First-principles data

Cd2MgSeTe2 (P3m1), +2% biaxial strain in the (0001) plane / PBE / energy relative to the unstrained structure 5.080 meV atom⁻¹ / mean in-plane stress σ∥ (positive = tensile) 1.280 GPa
Ga5AlN6 (Cm) / PET-MAD-S 1.6 (machine-learned potential) (remark: without LO-TO splitting) / highest Γ-point phonon frequency 744 cm-1
ordered Al0.75Ga0.25Sb (P-43m), +2% biaxial strain in the (001) plane / HSE06@PBE / computed smallest direct gap 1.081 eV
HfSn3O8 (P2/m), -1.2% biaxial strain in the (001) plane / PBEsol / distance from hafnium to the furthest atom in its first coordination sphere 2.079 Å / lattice strain perpendicular to the (001) planes 1.588 %
Nd2Zn3Tl3 (Pmmm), +1.6% biaxial strain in the (010) plane / PBE / lattice constant a 4.590 Å / length of lattice vector b 4.616 Å / length of lattice vector c 9.539 Å / density ρ 9.020 g/cm^3 / average nearest-neighbour interatomic distance 3.216 Å / shortest Zn–neighbor distance in the first coordination shell 3.173 Å
Ir2Sb (Fm-3m) / r2SCAN / cell volume per atom 18.2 Å3/atom
ScB2N3 (Cm) / MACE-MPA-0 (machine-learned potential) / formation energy per atom -1.14 eV atom⁻¹
AuBiS2 (P3m1), at 6 GPa / PBEsol (remark: doubtful) / length of lattice vector c 6.506 Å / ⟨dNN⟩ (Au site, 4-fold coordination) 2.494 Å
NiCu4Al2 (R3m), +2.25% biaxial strain in the (0001) plane, other dimensions held / PET-OMat-S (machine-learned potential) / energy relative to the unstrained structure 10.67 meV atom⁻¹ / mean in-plane stress σ∥ (positive = tensile) 5.706 GPa
Zn2SSe (P63mc) / SevenNet-l3i5 (machine-learned potential) / lowest optical phonon frequency at Γ (imaginary shown as negative) 41.65 cm-1
2H-AlN / LDA / cell volume per atom 10.3 Å3/atom [experiment: volume 10.43 Å³/atom (diffraction)]
LuRu2Si2 (I4/mmm) / PBE / density of states within about 0.2 eV of the Fermi energy 0.503 states/eV per atom
TeCrO6 (Amm2), on the lattice of WCrO6 / rev-vdW-DF2 (remark: doubtful) / density of states within about 0.2 eV of the Fermi energy 0.178 states/eV per atom
cubic SrZrO3 (Pm-3m), +3% biaxial strain in the (111) plane / PBE / hole effective mass mh* harmonically averaged over directions 1.375 m_0 / energy relative to the unstrained structure 21.16 meV atom⁻¹ / mean in-plane stress σ∥ (positive = tensile) 7.783 GPa
TiPdZn2 (P4/mmm) / SevenNet-0 (machine-learned potential) (remark: doubtful: it relaxed to a cell whose proportions differ from the given one's by over 8%) / lowest optical phonon frequency at Γ (imaginary shown as negative) 101.0 cm-1
InCu7O4 (C2/m), -0.5% uniaxial strain along [001] / MACE-MPA-0+D3(BJ) (machine-learned potential) / cell volume per atom 13.7 Å3/atom
ordered MgS0.5Se0.5 (P3m1) / PBE (remark: doubtful: it includes the strain energy of another functional's geometry) / formation energy per atom -1.33 eV atom⁻¹
ordered Ge0.25Si0.75 (P3m1), +2.4% biaxial strain in the (0001) plane / Tersoff (force field) / cell volume per atom 21.4 Å3/atom
PtPdSi4 (R-3m) / RPBE (remark: doubtful: it includes the strain energy of another functional's geometry) / formation energy per atom -0.11 eV atom⁻¹
Ta2MoCo9 (R3m), -0.8% biaxial strain in the (0001) plane / PBEsol / lattice constant a 5.026 Å / length of lattice vector c 18.49 Å / density ρ 12.17 g/cm^3 / average nearest-neighbour interatomic distance 2.439 Å / shortest Co–neighbor distance in the first coordination shell 2.374 Å / distance from cobalt to the furthest atom in its first coordination sphere 2.651 Å
Hg2CdTe3 (C2), +2.4% biaxial strain in the (001) plane / PBE / lattice constant a 8.126 Å / length of lattice vector b 4.983 Å / length of lattice vector c 10.38 Å / density ρ 7.104 g/cm^3 / average nearest-neighbour interatomic distance 2.746 Å / shortest Hg–neighbor distance in the first coordination shell 2.722 Å
Be3Zn3S4Se2 (Cm) / GLLB-SC / electron band mass 0.24 m_0
LaYCo4P4 (C2/m), -2% biaxial strain in the (001) plane / SevenNet-0 (machine-learned potential) / energy relative to the unstrained structure 7.526 meV atom⁻¹ / mean in-plane stress σ∥ (positive = tensile) -4.257 GPa
Ga3SbS4 (I4/mmm), -1.5% biaxial strain in the (001) plane / PBEsol (remark: doubtful) / density of states within about 0.2 eV of the Fermi energy 0.457 states/eV per atom
Cu6ZnGe (P-6m2) / PBEsol / cell volume per atom 12.1 Å3/atom
ordered AlAs0.125P0.125Sb0.75 (Amm2), +3.6% shear strain between [001] and [100] / mBJ / electron band mass 0.27 m_0
ordered Hf0.6Zr0.4N (I4/mmm) / LDA / formation energy per atom -2.41 eV atom⁻¹
SnPbO2 (P4mm), -4.5% biaxial strain in the (001) plane / LDA / cell volume per atom 17.4 Å3/atom
antifluorite Mg2Sn / HSE06 / computed electronic band gap 0.16 eV [experiment: band gap 0.36 eV (antifluorite, 0 K)]
KPbCl3 (Pm-3m) / PBEsol / formation energy per atom -1.43 eV atom⁻¹
ordered GaTe0.25Se0.75 (P3m1), +1% uniaxial strain along [0001] / PBEsol / electron band mass 0.08 m_0
BC8 Sn, +1% uniaxial strain along [001] / GFN1-xTB (tight binding) / cell volume per atom 30.0 Å3/atom [experiment: unstrained Sn (I41/amd): volume 27.06 Å³/atom (298 K, diffraction)]